Crystal  Space group  System  Method  Result  experimental value
NiInF6  P-1  at 600 K  r2SCAN+U  κ_ph ∥ a 2.3 W/(m K); κ_L along b 2.5 W/(m K); κ_L,c 2.8 W/(m K)  -
Sr3MoO6  R-3  at 300 K  r²SCAN  phonon thermal conductivity (κ_ph) 5.3 W/(m K); isotopically pure lattice thermal conductivity 5.3 W/(m K); phonon thermal conductivity for a grain size of 100 nm 3.1 W/(m K); lattice thermal diffusivity (D_lat) 2.5 mm²/s; constant-volume heat capacity 2.12 MJ/(m³ K); heat-capacity-weighted anharmonic linewidth (% of frequency) 2.5  -
Ba3Mn2ZrO9  P63/mmc  at 300 K  r2SCAN+U  phonon thermal conductivity (κ_ph) 5.8 W/(m K); isotopically pure lattice thermal conductivity 5.9 W/(m K); phonon thermal conductivity for a grain size of 100 nm 3.8 W/(m K); lattice thermal diffusivity (D_lat) 2.4 mm²/s; constant-volume heat capacity 2.47 MJ/(m³ K); heat-capacity-weighted anharmonic linewidth (% of frequency) 1.4  -
trigonal MgZn2N2  No. 164  at a temperature of 300 K  r²SCAN  κ_ph ∥ a 3.6 W/(m K); κ_L along b 3.6 W/(m K); κ_L,c 3.7 W/(m K)  -
half-Heusler YNiSb  -  at a temperature of 300 K  r²SCAN  phonon thermal conductivity (κ_ph) 9.1 W/(m K); isotopically pure lattice thermal conductivity 9.3 W/(m K); phonon thermal conductivity for a grain size of 100 nm 6.7 W/(m K); lattice thermal diffusivity (D_lat) 4.9 mm²/s; constant-volume heat capacity 1.87 MJ/(m³ K); heat-capacity-weighted anharmonic linewidth (% of frequency) 0.79  thermal conductivity = 2.3 W/(m K) (300 K, lattice part)
CdS  P63mc  at 300 K  r2SCAN+rVV10  κ_ph ∥ a 9.1 W/(m K); κ_L along b 9.1 W/(m K); κ_L,c 8.7 W/(m K)  CdS (greenockite, P63mc): thermal conductivity = 14 W/(m K) (in the basal plane); CdS (wurtzite, P63mc): thermal conductivity = 0.2 W/(cm K) (along c)
monoclinic ThB4O8  No. 15  at a temperature of 300 K  r²SCAN  phonon thermal conductivity (κ_ph) 11 W/(m K); isotopically pure lattice thermal conductivity 11 W/(m K); phonon thermal conductivity for a grain size of 100 nm 7.0 W/(m K); lattice thermal diffusivity (D_lat) 4.3 mm²/s; constant-volume heat capacity 2.50 MJ/(m³ K); heat-capacity-weighted anharmonic linewidth (% of frequency) 0.80  -
CuCdGaS3  Cm  at 300 K  r²SCAN  phonon thermal conductivity (κ_ph) 6.2 W/(m K); isotopically pure lattice thermal conductivity 6.3 W/(m K); phonon thermal conductivity for a grain size of 100 nm 2.9 W/(m K); lattice thermal diffusivity (D_lat) 3.4 mm²/s; constant-volume heat capacity 1.83 MJ/(m³ K); heat-capacity-weighted anharmonic linewidth (% of frequency) 2.4  -
trigonal AlSiAsSe  No. 156  at a temperature of 300 K  r2SCAN+rVV10  phonon thermal conductivity (κ_ph) 29 W/(m K); isotopically pure lattice thermal conductivity 32 W/(m K); phonon thermal conductivity for a grain size of 100 nm 13 W/(m K); lattice thermal diffusivity (D_lat) 19 mm²/s; constant-volume heat capacity 1.51 MJ/(m³ K); heat-capacity-weighted anharmonic linewidth (% of frequency) 0.44  -
RuSeS  P213  at 300 K  r²SCAN  phonon thermal conductivity (κ_ph) 21 W/(m K); isotopically pure lattice thermal conductivity 22 W/(m K); phonon thermal conductivity for a grain size of 100 nm 11 W/(m K); lattice thermal diffusivity (D_lat) 9.3 mm²/s; constant-volume heat capacity 2.24 MJ/(m³ K); heat-capacity-weighted anharmonic linewidth (% of frequency) 0.31  -
monoclinic K2B2Se7  No. 15  at a temperature of 300 K  r2SCAN+rVV10  phonon thermal conductivity (κ_ph) 0.91 W/(m K); isotopically pure lattice thermal conductivity 0.93 W/(m K); phonon thermal conductivity for a grain size of 100 nm 0.73 W/(m K); lattice thermal diffusivity (D_lat) 0.65 mm²/s; constant-volume heat capacity 1.41 MJ/(m³ K); heat-capacity-weighted anharmonic linewidth (% of frequency) 2.6  -
rhombohedral Zn2InCr3S8  No. 166  at a temperature of 300 K  r²SCAN  κ_ph ∥ a 12 W/(m K); κ_L along b 12 W/(m K); κ_L,c 11 W/(m K)  -